{"compound": "F4Ge5O8", "space_group": "P2/m, monoclinic", "method": "r2SCAN+rVV10", "formation enthalpy [eV per atom]": -2.08}
{"compound": "defect chalcopyrite Ga2S4Zn", "method": "r2SCAN+rVV10", "formation enthalpy [eV per atom]": -0.89}
{"compound": "Re4Te3Se5", "space_group": "P1", "method": "r2SCAN+rVV10", "formation enthalpy [eV per atom]": -0.32}
{"compound": "MnCo4ZnGe2", "space_group": "P4/mmm", "method": "r²SCAN", "formation enthalpy [eV per atom]": -0.13}
{"compound": "B2S4Zn", "space_group": "P21, monoclinic", "method": "r²SCAN", "formation enthalpy [eV per atom]": -0.54}
{"compound": "PtTe", "space_group": "R-3m, rhombohedral", "method": "r2SCAN+D4", "formation enthalpy [eV per atom]": -0.38}
{"compound": "Cd3(OH)6·2H2O", "space_group": "C2/m, monoclinic", "method": "r2SCAN+D4", "formation enthalpy [eV per atom]": -1.14}
{"compound": "B4Gd2Ru5", "space_group": "Fmmm, orthorhombic", "method": "r²SCAN", "formation enthalpy [eV per atom]": -0.51}
{"compound": "SrYAsS", "space_group": "P4/mmm", "method": "r²SCAN", "formation enthalpy [eV per atom]": -2.04}
{"compound": "As2CuLa", "space_group": "I4/mmm, tetragonal", "method": "r²SCAN", "formation enthalpy [eV per atom]": -0.99}
{"compound": "rhombohedral perovskite CoLaO3", "method": "r2SCAN+U", "formation enthalpy [eV per atom]": -2.55, "observed": "formation enthalpy -1232 kJ/mol, or -2.554 eV/atom (powder, 298.15 K, acid solution calorimetry)"}
{"compound": "AlAsO4", "space_group": "R32, rhombohedral", "method": "r²SCAN", "formation enthalpy [eV per atom]": -2.07, "observed": "AlAsO4 (P3121): formation enthalpy -1431.1 kJ/mol (298.15 K)"}
{"compound": "O2RaSr", "space_group": "P4/nmm, tetragonal", "method": "r²SCAN", "formation enthalpy [eV per atom]": -2.70}
{"compound": "LiRuSn2", "space_group": "Fm-3m", "method": "r²SCAN", "formation enthalpy [eV per atom]": -0.17}
{"compound": "KMoNaO4", "space_group": "Pnma, orthorhombic", "method": "r²SCAN", "formation enthalpy [eV per atom]": -2.23}
{"compound": "Ba3HfO9Ti2", "space_group": "Cm, monoclinic", "method": "r2SCAN+rVV10", "formation enthalpy [eV per atom]": -3.56}